DFT results

## Ti2Te3 in R-3, P substituting for Te, 1 in 18
HSE06 hybrid DFT results
density of states N(E) averaged over approximately E_F ± 0.4 eV: 0.452 states/eV per atom

## Pt4SSe5Te2 in P1, neutral Se interstitial, 24-atom cell, from the pure elements
r²SCAN+rVV10 results
defect formation enthalpy ΔH_f: 1.9 eV

## Al1 Cu1 Ge1 in F-43m, no. 216, neutral Cu_Ge, 24-site supercell, all Δμ = 0 relative to the elemental phases
rSCAN results
remark: doubtful: it includes the strain energy of another functional's geometry
defect formation enthalpy ΔH_f: 0.1 eV

## Au1 In2 Ni1 in P-3m1, no. 164
DFT (PBEsol) results
elastic stiffness constant C13: 74.85 GPa
elastic stiffness constant C33: 201.3 GPa
elastic stiffness constant C44: 41.18 GPa
ν_H: 0.373
longitudinal wave velocity of the polycrystalline aggregate: 3.651 km/s
v_t (polycrystal): 1.641 km/s

## Cs5 F2 H4 K1 in C2/m, no. 12
r2SCAN meta-GGA results
formation energy per atom: -1.1 eV atom⁻¹

## Cs2 I6 Th1(111) slab in Fm-3m, no. 225, film thickness 6.9 Å
r2SCAN meta-GGA results
electron affinity: 2.6 eV

## Cl4 N1 V1 in P-1, no. 2, Si_N, 1/6 substitution
rVV10 results
remark: doubtful: differences from other cells or methods may come from unequal k-meshes, smearings or other settings
largest local magnetic moment (spin contribution): 1.730 μ_B

## Au4 Ga3 La2 Sb1 in P-4m2, no. 115, neutral V_Ga (5-fold site), 30-site supercell, all Δμ = 0 relative to the elemental phases
r2SCAN meta-GGA results
defect formation enthalpy ΔH_f: 1.3 eV

## Ti1 V1 in P4/nmm, no. 129
DFT (PBEsol) results
θ_D^el: 345.1 K
experiment: Ti1 V1 (alloy, Im-3m): Debye temperature 262 K (calorimetric, low-temperature specific heat)

## Co2 Ga3 Sc1 in Cmcm, no. 63
MACE-MPA-0 (machine-learned potential) results
formation energy per atom: -0.4 eV atom⁻¹

## Mg3 S2 Se1(100) slab in Immm, no. 71, film thickness 3.7 Å
HSE12s results
calculated smallest direct gap: 3.016 eV

## Al4 Cu2 Ir2 Ru1 in C2, no. 5, Mn_Ru, 1/4 substitution
DFT (PBEsol) results
density of states N(E) averaged over approximately E_F ± 0.4 eV: 0.625 states/eV per atom
near-E_F spin polarization: 4.13 %
total spin magnetic moment of the cell: 1.846 μ_B
largest local magnetic moment (spin contribution): 1.185 μ_B